Simulation summary

CdCl₂ (R3̄m), neutral Cd vacancy (V_Cd), 48-atom cell by DFT-LDA -> calculated largest energy gap near the Fermi level 3.121 eV, calculated energy gap between occupied and unoccupied states 0.000 eV; vs observed: undoped CdCl2 (R-3m): band gap 6.4 eV (single crystal, near-normal-incidence reflectance)
BiSb₃S₂Te₄ (Cm) by GGA-PBE -> formation energy per atom -0.2 eV/atom
InGaN2 (Cm) by PET-OMAD-S (machine-learned potential) -> cell volume per atom 13 Å³/atom
TaSn₃Se₈ (P2/m), neutral native Sn interstitial (Snᵢ), 24-atom cell, from the pure elements by vdW-DF2 (remark: doubtful: it includes the strain energy of another functional's geometry) -> ΔEf 2.1 eV
diamond-cubic Ge (Fd3̄m), (001) facet, 4.3 Å film, hydrogen-capped by RPBE (remark: doubtful: it includes the strain energy of another functional's geometry) -> surface formation energy with respect to the bulk and H₂ molecules 0.666 J m⁻²
Ca₆N₂SbAs (Fm3̄m) by WC -> cell volume per atom 22 Å³/atom
3C-SiC (F-43m), (110) surface, 6.2 Å film, hydrogen-capped by GGA-PBE (remark: doubtful: it includes the strain energy of another functional's geometry) -> surface formation energy with respect to the bulk and H₂ molecules -0.070 J m⁻²
Mg₃CdO₄ (Pm) by GGA-PBEsol -> cell parameter a 5.293 Å, lattice parameter b 3.333 Å, c-axis lattice parameter 5.852 Å, density ρ 4.011 g/cm^3, mean nearest-neighbour distance 1.993 Å, mean interatomic distance between cadmium and its 4 nearest neighbouring atoms 2.175 Å
EuGe2-type CaSi2 (P-3m1), neutral C interstitial, 27-atom cell by GGA-PBEsol -> maximum host-atom displacement 0.654 Å
Li₂SnN₂ (P3̄m1), (101̄1) facet, 7.6 Å film by revTPSS -> calculated minimum direct band gap 1.397 eV
PdSe₂ (Pbca), neutral Se vacancy (V_Se), 24-atom cell by r2SCAN+rVV10 -> electronic density of states near the Fermi level (within about 0.4 eV) 0.570 states/eV per atom
cubic GaP, (110) facet, 9.7 Å film by r2SCAN meta-GGA -> surface energy γ 0.9 J m⁻²; vs observed: surface energy 1.9 J/m² (zinc-blende, (110) face)